Calculated properties

Within HSE, M'-YTaO4 is found to have a calculated band gap of 5.71 eV. In the lab, it shows an optical gap of 5.1 eV (at an unstated temperature, from absorption and luminescence, on a powder).
Within PBEsol+D3(BJ), neutral interstitial Li in LiOH (P4/nmm) (48-atom cell, from the pure elements) (remark: doubtful: it includes the strain energy of another functional's geometry) is found to have a ΔE_f of 0.45 eV.
VMoSi (P-62m) was studied in r²SCAN, where its ΔE_f equals -0.43 eV/atom.
Within BEEF-vdW, a neutral O vacancy in La4Sn2O (P21/m) (28-atom cell, from the pure elements) (remark: doubtful: it includes the strain energy of another functional's geometry) is found to have a ΔE_f of 5.76 eV.
Within DFT-LDA, a neutral Si vacancy (site 2 of 5) in SnSi11 (P31m) (36-atom cell, Sn-rich) (remark: doubtful: it includes the strain energy of another functional's geometry) is found to have a ΔE_f of 2.79 eV.
MnFe2Ni (11-20) (P3m1) (3.7 Å film) was studied in r2SCAN+rVV10 (remark: doubtful: the cells may differ in a second way, such as a distortion that only some of them made, so their differences needn't come from the stated change), where its E_vac − E_F equals 3.77 eV.
Within r²SCAN, IrCo2Pt (10-10) (R-3m) (7.6 Å film) is found to have a calculated band gap of 0.00 eV.
Within BLYP, BaSrZnP2 (010) (Cmc2_1) (8.3 Å film) is found to have a calculated band gap of 0.82 eV.